DFT results

* Cs3RbCu2P2 in Pm, -3.6% equibiaxial strain in (100), other strain components zero: r²SCAN (remark: doubtful) ε_∞ (isotropic average) 6.376, isotropically averaged refractive index n(λ → ∞) 2.525
* Ga4Al2NSb5 in P3m1: vdW-DF-cx calculated band gap 0.00 eV
* In3Al3NP5 in P3m1: r²SCAN a-axis length 3.916 Å, unit-cell edge length c 19.26 Å, volumetric mass density 3.858 g/cm^3, mean NN distance 2.340 Å, minimum distance from N to its nearest neighbors 2.169 Å, d_max from N to its first coordination shell 2.332 Å
* KNa2BN2 in I4/mmm: r²SCAN volume 15.1 A^3/atom
* MgGeO3 in R32: rigid-ion Morse (force field) bulk modulus 197 GPa; vs experimental value: MgGeO3 (ilmenite, R-3): bulk modulus = 195 GPa
* PbGe3 in R-3m: r²SCAN (remark: without LO-TO splitting) highest optical phonon frequency at Γ 262 cm⁻¹
* Ga2S3 in I41md: PBEsol (remark: doubtful: two programs disagree under PBEsol) lattice thermal conductivity at 300 K, averaged over x, y and z 3.885 W/(m K), κ_ph(300 K) perpendicular to the c axis 4.076 W/(m K), κ_L along the c axis at 300 K 3.503 W/(m K), average κ_L at 300 K (isotopically pure) 3.911 W/(m K)
* SnH4 in C2/c, at 1 GPa: rVV10 lowest zone-center optical phonon frequency (negative if imaginary) 34.41 cm⁻¹
* Zn7Se5Te2 in R3m: PET-OMat-S+D3(BJ) (machine-learned potential) lowest zone-center optical phonon frequency (negative if imaginary) 23.94 cm⁻¹, lattice thermal conductivity at 300 K, averaged over x, y and z 8.986 W/(m K), κ_ph(300 K) perpendicular to the c axis 9.507 W/(m K), κ_L along the c axis at 300 K 7.943 W/(m K), average κ_L at 300 K (isotopically pure) 9.361 W/(m K)
* KLaTe2 in R-3m: PET-MAD-S 1.6 (machine-learned potential) bulk modulus 25 GPa
* Cd2HgSSe2 in Cmc21: M05 calculated minimum direct band gap 2.380 eV
* rhombohedral KNbO3 in R3m, (0001) plane strained biaxially by -1%: HSE06 calculated minimum direct band gap 4.434 eV
* Al2SnSe in I-42d, +3% biaxial strain in the (110) plane: r²SCAN (remark: doubtful) ε_∞ (isotropic average) 11.46, isotropically averaged refractive index n(λ → ∞) 3.386
* HfIn6 in Fm-3m: r²SCAN volumetric mass density 8.226 g/cm^3, mean NN distance 3.140 Å, a-axis length 8.881 Å, average of the 12 shortest interatomic distances from the Hf site 3.140 Å
* Cd4Mg2Se3STe2 in C2: GLLB-SC electron band mass 0.15 m_e
* 3R-MoS2 in R3m, -2% uniaxial strain along [1-100]: LDA+SOC volume 16.7 A^3/atom; vs experimental value: unstrained MoS2 (R3m): volume = 17.61 Å³/atom (diffraction)
* CaMg2P2O8 in P-3: HSE06 calculated minimum direct band gap 6.836 eV
* BaSrNb2O6 in Fm-3m, pressure: 7.5 GPa: TM volume 13.0 A^3/atom
* MgZnCdBeSe4 in I-4: HSE06 calculated minimum direct band gap 2.842 eV
* RhPd2In3 in P4/mmm: r²SCAN electrical resistivity at 300 K 14.7 μΩ·cm
* SnNb2O6 in C2/c, -3.6% axial strain along [100] at fixed cross-section: DD-RSH-CAM calculated minimum direct band gap 2.776 eV
* WTe2 in P-6m2: r²SCAN+rVV10 (remark: without LO-TO splitting) highest optical phonon frequency at Γ 247 cm⁻¹
* YAuInAl4 in P4/mmm: MS-B86bl volume 20.0 A^3/atom
* CdAl2Te4 in P4/nbm: MACE-MPA-0 (machine-learned potential) formation enthalpy -0.32 eV/atom